First-principles data

## LaLuO3 in P3m1, (11-20) surface, 3.7 Å film
r2SCAN results
calculated band gap: 3.35 eV
experiment: LaLuO3 (Pnma): optical gap 5.6 eV (at an unstated temperature, on a single crystal)

## Sn₂CdSeTe₂ in C2, #5
HSE03 results
calculated band gap: 0.00 eV

## LaAuAs, (11-20) film, about 9 Å thick (on the ordered crystal's own axes), with Ni for the outermost Au
r2SCAN results
calculated band gap: 0.00 eV

## NiAu₅, (100) slab, thickness ≈ 13 Å, indexed as {100} in the underlying tetragonal cell, Ag substituted for the outermost Au
HSEsol+SOC results
calculated band gap: 0.00 eV

## GaAlGe, (110) slab, around 11 Å in thickness, indices relative to the ordered structure's axes, outermost Al exchanged for Cd
r2SCAN results
calculated band gap: 0.00 eV

## ordered SrZn₀.₅Hg₀.₅O₂ in P2/m, #10
HSE06 results
calculated band gap: 3.89 eV

## GaAlSSe₂ in Cc, #9
MS2 results
calculated band gap: 2.74 eV

## rhombohedral CrCl3 in R-3
LDA results
calculated band gap: 1.37 eV
experiment: optical gap 1.76 eV (single crystal, low-temperature absorbance)

## ordered In₀.₆Al₀.₄P₀.₆Sb₀.₄ in Cm, #8
N12-SX results
calculated band gap: 0.43 eV

## Sr3SeTe2 in P-3m1
r2SCAN results
calculated band gap: 2.17 eV

## PtS₂Cl₂ in C2/m, #12, 2D slab, 2 layers thick
HSE06+D3 results
calculated band gap: 1.39 eV

## ordered In₀.₇₅Ga₀.₂₅As in Amm2, #38
GW (G0W0 from HSE06) results
calculated band gap: 0.67 eV
experiment: In0.75Ga0.25As (alloy, F-43m): band gap 0.57 eV (13 K, photoluminescence)